Experiment gives PtCoO2 (R-3m) a = 2.82, c = 17.8 Å (delafossite).
Task: estimate the PBEsol result for rhombohedral PtCoO<sub>2</sub> [R-3m, #166].
Answer: lattice parameter a 2.806 Å, cell length c 17.73 Å, mass density 11.79 g/cc, mean nearest-neighbor separation 1.912 Å, minimum first-shell distance around Pt 1.990 Å and longest Pt–neighbour distance in the first coordination sphere 1.990 Å

Q: What does LDA give for B3P2As [I-4m2] (+1% uniaxial strain along [100])?
A: The effective mass of electrons is 0.33 mₑ.

Q: What does WC give for tetragonal Li<sub>2</sub>VSe<sub>2</sub> [P-4m2, #115]?
A: The total magnetic moment per atom is 0.60 μ_B/atom.

As measured, Ag (Fm-3m) has a shear modulus of 30.3 GPa (fcc), a Young's modulus of 76 GPa (fcc), a C11 of 124 GPa (fcc, 298 K), a C12 of 93.4 GPa (A1, single crystal, 298 K, adiabatic) and a C44 of 46 GPa (single crystal, 300 K).
Q: What does SevenNet-0 (machine-learned potential) give for 3C-elemental silver?
A: The Hill shear modulus is 15.75 GPa, the Hill-averaged Young's modulus is 44.68 GPa, the elastic stiffness coefficient c<sub>11</sub> is 104.2 GPa, the elastic stiffness coefficient c<sub>12</sub> is 84.42 GPa and the elastic stiffness coefficient c<sub>44</sub> is 21.50 GPa.

Task: estimate the SevenNet-0 (machine-learned potential) result for tetragonal NbHfO₄ [P4̄m2, #115].
Answer: Hill shear modulus 42.26 GPa, Hill-averaged Young's modulus 116.0 GPa, elastic stiffness coefficient c<sub>11</sub> 268.4 GPa, elastic stiffness coefficient c<sub>12</sub> 193.7 GPa, elastic stiffness coefficient c<sub>13</sub> 71.87 GPa and elastic stiffness coefficient c<sub>33</sub> 210.8 GPa

Task: estimate the PBE+U result for Ba2CaMn3O9 [Cmm2].
Answer: lattice parameter a 5.437 Å, unit-cell edge length b 16.20 Å and cell length c 4.297 Å

Task: estimate the PBE result for Sc3SbSe3Te3 [Cm].
Answer: calculated band-gap energy 0.65 eV

Experimentally, unstrained Be2C (Fm-3m) has a volume of 6.77 Å³/atom (diffraction).
Task: estimate the PBEsol result for cubic beryllium carbide (Be<sub>2</sub>C) [Fm-3m, #225] (+0.8% biaxial strain in the (110) plane).
Answer: cell volume per atom 6.8 Å³ per atom

Task: estimate the PBEsol result for rhombohedral Li<sub>6</sub>InAuS<sub>4</sub> [R-3, #148].
Answer: ΔH<sub>f</sub> -0.86 eV atom⁻¹

Q: What does PBEsol give for tetragonal NbZrSi<sub>2</sub>O<sub>8</sub> [I-4m2, #119] (+3% biaxial strain in the (110) plane)?
A: The electronic density of states near the Fermi level (within about 0.4 eV) is 0.268 states/eV per atom and the mean in-plane stress (negative in compression) is 8.673 GPa.

Task: estimate the rSCAN result for rhombohedral Ga<sub>2</sub>CO [R3m, #160] (remark: doubtful: it includes the strain energy of another functional's geometry).
Answer: ΔH<sub>f</sub> -0.59 eV atom⁻¹

Task: estimate the vdW-DF-cx result for WReS3Te [P3m1].
Answer: total magnetic moment per atom 0.00 μ_B/atom